DFT-HSE06 run on Sc₃LuO₆ in P3m1, no. 156 finished: calculated smallest direct gap = 5.630 eV
DFT-HSE06 run on Ba2LiAgP2 in C2/m finished: volume = 25.8 Å³ per atom
vdW-DF run on Ca₂AgAuO₄ in C2/m, no. 12 finished: volume = 14.7 Å³ per atom
DFT-HSE06 run on Pd₂B in Pnnm, no. 58 finished: density of states within about 0.4 eV of the Fermi level = 0.208 states/eV per atom
PET-MAD-S 1.6 (machine-learned potential) run on RuAgZn2 in Fm-3m finished: volume = 14.1 Å³ per atom
DFT-PBEsol run on enargite-type Cu₃PS₄, (001) biaxial strain, ε = +1.6% finished: volume = 17.1 Å³ per atom [expt.: unstrained Cu3PS4 (Pmn21): volume 17.52 Å³/atom (diffraction)]
DFT-r2SCAN run on CuAl₅ in P1̄, no. 2, in the AgAl₅ lattice finished: density of states within about 0.2 eV of the Fermi level = 0.342 states/eV per atom
DFT-PBEsol run on Rb₂NaAgTiS₄ in C222, no. 21 (remark: without LO-TO splitting) finished: highest zone-center phonon frequency = 416 cm⁻¹
DFT-HSE06 run on MnGaO₃ in P6₃/mmc, no. 194 finished: net magnetic moment = 0.80 μB per atom
PET-OMAD-S+D3(BJ) (machine-learned potential) run on wurtzite ZnO in P6₃mc, no. 186 (remark: without LO-TO splitting) finished: highest zone-center phonon frequency = 539 cm⁻¹ [expt.: highest zone-centre phonon 551.7 cm⁻¹ (single crystal, 10 K, inelastic neutron scattering)]
MACE-MPA-0 (machine-learned potential) run on Ti2FeIr2PdAl2 in P-4m2 finished: formation energy = -0.81 eV per atom
DFT-PBEsol run on Mo₂N in P3̄1m, no. 162, in the Nb₂N lattice finished: resistivity at 300 K = 65.1 μΩ cm
DFT-r2SCAN run on Mg₂GeO₄ in Fd3̄m, no. 227, +2% (001) biaxial strain, out-of-plane dimension fixed finished: static dielectric constant = 8.7
DFT (LDA) run on ZrPdPt₇ in Fmm2, no. 42 finished: density of states within about 0.4 eV of the Fermi level = 0.857 states/eV per atom
DFT-PBEsol run on Cs₃YNb₂O₈ in P3̄m1, no. 164 finished: bulk modulus = 44 GPa
SevenNet-l3i5 (machine-learned potential) run on SbTlF₆ in R3̄, no. 148 finished: bulk modulus = 4 GPa